TaNbS₅ (I4mm) was studied in SevenNet-0 (machine-learned potential), where its cell volume per atom equals 34 Å³/atom.

Within PBE, ordered Cd₀.₂Zn₀.₈O (R3m) is found to have a cell volume per atom of 13 Å³/atom.

half-Heusler ScAuSn was studied in PBEsol, where its cell volume per atom equals 22 Å³/atom. When ScAuSn (F-43m) is measured, the volume is 22.04 Å³/atom (diffraction).

Within PBEsol, Hg₆SSe₂Te₃ (P3m1) (remark: doubtful) is found to have a cell volume per atom of 31 Å³/atom.